{"compound": "LaYGe2", "space_group": "Amm2", "method": "LDA", "density of states N(E) averaged over approximately E_F ± 0.2 eV [states/eV per atom]": 0.671, "mean carrier speed at the Fermi energy [10⁵ m/s]": 3.494}
{"compound": "NaCaLuH₆", "space_group": "P6̄", "system": "biaxially strained by -0.5% in the (0001) plane", "method": "PBEsol", "remark": "without LO-TO splitting", "highest-frequency Γ mode without LO–TO splitting [cm⁻¹]": 1222}
{"compound": "Ta₂Zr₂VN₅", "space_group": "P6̄m2", "method": "r2SCAN", "density of states N(E) averaged over approximately E_F ± 0.2 eV [states/eV per atom]": 0.398}
{"compound": "HfZrN₂O", "space_group": "I4mm", "method": "PET-OMAD-S (machine-learned potential)", "Hill shear modulus [GPa]": 39.54, "Young's modulus (Voigt–Reuss–Hill average) [GPa]": 109.5, "C11 [GPa]": 199.1, "C12 [GPa]": 133.4, "C13 [GPa]": 128.5, "C33 [GPa]": 261.4}
{"compound": "YTi₃", "space_group": "P6₃/mmc", "method": "PBEsol", "phonon-limited basal-plane resistivity at 300 K [μΩ·cm]": 61.95, "ρ_ph(300 K) along c [μΩ·cm]": 104.1, "λ": 0.555, "mean free path of electrons at 300 K [nm]": 3.255}
{"compound": "Ga₂B₂P₃Sb", "space_group": "R3m", "method": "MACE-MPA-0 (machine-learned potential)", "lowest zone-centre optic mode frequency (negative when imaginary) [cm⁻¹]": 67.81}
{"compound": "zinc-blende InBi", "method": "r2SCAN", "volume [Å³/atom]": 38.5, "experiment": "InBi (P4/nmm): volume = 29.88 Å³/atom (diffraction)"}
{"compound": "HfTiSi", "space_group": "P-62m", "method": "r2SCAN", "electrical resistivity at 300 K [μΩ·cm]": 27.7}
{"compound": "PdHgF₆", "space_group": "R3̄", "system": "cell parameters taken from NiHgF₆", "method": "r2SCAN", "lowest zone-centre optic mode frequency (negative when imaginary) [cm⁻¹]": 98.40, "mean electronic dielectric constant ε_∞": 3.813, "zero-frequency electronic refractive index (directional average)": 1.953, "extraordinary minus ordinary refractive index": 0.037}
{"compound": "MnIrCoGe", "space_group": "F4̄3m", "system": "external pressure of 12 GPa", "method": "SCAN", "density of states N(E) averaged over approximately E_F ± 0.2 eV [states/eV per atom]": 0.234, "mean carrier speed at the Fermi energy [10⁵ m/s]": 6.166, "spin polarization near E_F [%]": 97.03, "largest local magnetic moment (spin contribution) [μ_B]": 3.414}
{"compound": "ordered BeTe₀.₂₅S₀.₇₅", "space_group": "Pm", "method": "r2SCAN+D3(BJ)", "volume [Å³/atom]": 17.8}
{"compound": "Li₂GeSe₃", "space_group": "Imm2", "system": "biaxially strained by +1% in the (001) plane", "method": "PBEsol", "calculated smallest direct gap [eV]": 0.672}
{"compound": "RbCdIrI4Cl2", "space_group": "C2", "method": "HSE06", "calculated electronic band gap [eV]": 2.87}
{"compound": "ordered Mg₀.₂Zn₀.₈O", "space_group": "I4/m", "method": "SevenNet-l3i5 (machine-learned potential)", "remark": "without LO-TO splitting", "highest-frequency Γ mode without LO–TO splitting [cm⁻¹]": 437}
{"compound": "FeAlGe", "space_group": "P4/nmm", "method": "LDA", "density of states N(E) averaged over approximately E_F ± 0.2 eV [states/eV per atom]": 0.594, "Hill shear modulus [GPa]": 83.79, "Young's modulus (Voigt–Reuss–Hill average) [GPa]": 211.7, "C11 [GPa]": 270.1, "C12 [GPa]": 53.14, "C13 [GPa]": 101.1}
{"compound": "Sc₃Pd₂Cu", "space_group": "P4/mmm", "method": "vdW-DF3-opt1", "remark": "doubtful: the average over energy may be far from the value at the Fermi level itself, and can even change the other way", "density of states N(E) averaged over approximately E_F ± 0.2 eV [states/eV per atom]": 0.753}
{"compound": "MgTi₅", "space_group": "P6̄m2", "method": "EAM (force field)", "remark": "without LO-TO splitting", "highest-frequency Γ mode without LO–TO splitting [cm⁻¹]": 294}
{"compound": "MgCrCl₆", "space_group": "R3̄", "method": "HSE06", "C44 [GPa]": 23.32, "largest local magnetic moment (spin contribution) [μ_B]": 2.196, "ν (Hill average)": 0.217, "polycrystalline longitudinal sound velocity [km s⁻¹]": 4.466, "aggregate shear-wave velocity V_S [km s⁻¹]": 2.685, "Debye characteristic temperature from elastic data [K]": 315.5}
{"compound": "Pt3CuAl2", "space_group": "P3m1", "method": "r2SCAN", "density of states N(E) averaged over approximately E_F ± 0.2 eV [states/eV per atom]": 0.449}
{"compound": "ordered Mg₀.₂₅Cd₀.₇₅Te", "space_group": "P4̄m2", "system": "cell parameters taken from MgZn₃Te₄", "method": "PBEsol", "remark": "without LO-TO splitting", "highest-frequency Γ mode without LO–TO splitting [cm⁻¹]": 318}
{"compound": "Ti₂LiAl₃", "space_group": "Cmmm", "method": "PBEsol", "remark": "without LO-TO splitting", "highest-frequency Γ mode without LO–TO splitting [cm⁻¹]": 432}
{"compound": "MgPb₅ZnTe₇", "space_group": "R3m", "method": "PBEsol+U", "calculated smallest direct gap [eV]": 0.988}
{"compound": "ordered In₀.₅Ga₀.₅Se", "space_group": "R3̄m", "method": "PET-OMAD-S (machine-learned potential)", "remark": "without LO-TO splitting", "highest-frequency Γ mode without LO–TO splitting [cm⁻¹]": 147}
{"compound": "Ag2ZnSiSe2S2", "space_group": "C2", "method": "r2SCAN", "calculated smallest direct gap [eV]": 1.877}
{"compound": "cubic CeO₂", "system": "biaxially strained by -1.5% in the (110) plane", "method": "PBEsol", "volume [Å³/atom]": 12.9, "experiment": "unstrained CeO2 (Fm-3m): volume = 13.18 Å³/atom (298 K, diffraction)"}
{"compound": "K₂BaSnI₆", "space_group": "R3", "method": "r2SCAN+D3(BJ)+SOC", "calculated smallest direct gap [eV]": 3.003}
{"compound": "Mg3Cd2ZnSe6", "space_group": "P-4m2", "method": "r2SCAN", "volume [Å³/atom]": 26.5}
{"compound": "HfNiSi", "space_group": "I4/mmm", "method": "HSE06", "remark": "doubtful: it includes the strain energy of another functional's geometry", "formation enthalpy [eV atom⁻¹]": -0.83}
{"compound": "V₂MoCr", "space_group": "Fm3̄m", "system": "under uniaxial strain of -0.75% in the [110] direction", "method": "revTPSS", "density of states N(E) averaged over approximately E_F ± 0.2 eV [states/eV per atom]": 0.835, "mean carrier speed at the Fermi energy [10⁵ m/s]": 5.128}
{"compound": "Ca₆AgAuAl₄", "space_group": "I4/mmm", "method": "r2SCAN", "remark": "without LO-TO splitting", "highest-frequency Γ mode without LO–TO splitting [cm⁻¹]": 236}
{"compound": "Lu₂TeSeH₂", "space_group": "P6̄m2", "method": "LDA", "formation enthalpy [eV atom⁻¹]": -1.33}
{"compound": "ordered Ba₀.₅Ca₀.₅As", "space_group": "P6̄m2", "system": "under uniaxial strain of -2% in the [11̄00] direction", "method": "r2SCAN", "remark": "doubtful: the gap is so narrow that the bands may be crossed or inverted", "calculated electronic band gap [eV]": 0.12}